Computed values

1. rock-salt silver monochloride [Fm-3m]: PBE+rVV10L volume 21.3 Å³/atom [experimental value: volume 21.33 Å³/atom (diffraction)]
2. Na2NbNO6 [R32]: revPBE volume 17.1 Å³/atom
3. zirconium disulphide, sheet: DFT-LDA electron affinity 5.54 eV
4. VNbO4 [Cmmm]: r²SCAN lattice constant a 6.507 Å, lattice constant b 6.603 Å, density 5.213 g/cm³, mean distance to the nearest neighbour 1.984 Å, longest distance from V to its first shell of neighbours 2.011 Å
5. Cd3MnAs2I2 [P3m1], -1% uniaxial deformation along [1-100]: MACE-MPA-0 (machine-learned potential) energy relative to the unstrained cell 0.324 meV/atom, uniaxial stress, positive in tension -0.306 GPa
6. ordered Ge0.5Si2.5N4 [Pm]: GGA-PBE (remark: doubtful: it includes the strain energy of another functional's geometry) formation energy -0.90 eV/atom
7. TaNbCN [Cm]: SCAN theoretical band gap 0.00 eV
8. BiRuFe2O6 [R3]: PET-OMat-S (machine-learned potential) lowest optical phonon at the zone centre (negative if imaginary) 105.6 cm⁻¹
9. rutile GeO2 [P42/mnm], +1.6% uniaxial strain along [100]: PET-MAD-S 1.6 (machine-learned potential) volume 9.4 Å³/atom [experimental value: unstrained GeO2 (P42/mnm): volume 9.23 Å³/atom (diffraction)]
10. RuIr5 [C2/m], -1.2% uniaxial deformation along [001]: r²SCAN volume 14.0 Å³/atom
11. Li2La2Ti3O10 [I4/mmm]: PET-OMat-S (machine-learned potential) volume 11.8 Å³/atom
12. Pb2HgTe3 [Immm]: DFT-LDA (remark: without LO-TO splitting) highest zone-center phonon 109 cm-1
13. ordered NaMnP0.25As0.75 [P4mm]: PW91 magnetic moment 0.00 μB/atom
14. Co2NiAgAl4 [Pmmm], -1% uniaxial deformation along [100]: GGA-PBE magnetic moment 0.13 μB/atom
15. rhombohedral Pb3P2O8, ε_biax = +1% in the (11-20) plane: rev-vdW-DF2 (remark: doubtful) hole mass (harmonic mean over directions) 1.742 m_e
16. β-manganese(II) pyrovanadate [C2/m], (100) in-plane biaxial strain of +3%, no out-of-plane cell relaxation: GGA-PBE magnetic moment 0.91 μB/atom
17. ScYAl2O6 [I-42m]: GGA-PBEsol (remark: without LO-TO splitting) highest zone-center phonon 821 cm-1
18. NbCrGe [P3m1]: DFT-LDA theoretical band gap 0.00 eV
19. SnBiGaSe4, sheet, in the unit cell of SnBiSbSe4: DFT-LDA (remark: doubtful: the gap is so narrow that the bands may be crossed or inverted) theoretical smallest direct gap 0.488 eV
20. AgNiAsCl [R3m]: SevenNet-0 (machine-learned potential) (remark: doubtful: it relaxed to a cell whose proportions differ from the given one's by over 8%; without LO-TO splitting) highest zone-center phonon 280 cm-1
21. L12-ordered PtFe3: PET-OMat-S (machine-learned potential) volume 13.1 Å³/atom [experimental value: volume 12.97 Å³/atom (diffraction)]
22. rock-salt barium monosulfide, (001) in-plane biaxial strain of +1.5%, no out-of-plane cell relaxation: GGA-PBEsol mean distance to the nearest neighbour 3.181 Å, shortest distance from S to its first shell of neighbours 3.181 Å, longest distance from S to its first shell of neighbours 3.229 Å
23. SrRu2As2 [I4/mmm]: GGA-PBE volume 20.1 Å³/atom
24. Mg2ZrGeO6 [R3]: DFT-LDA electron effective mass 0.61 m_e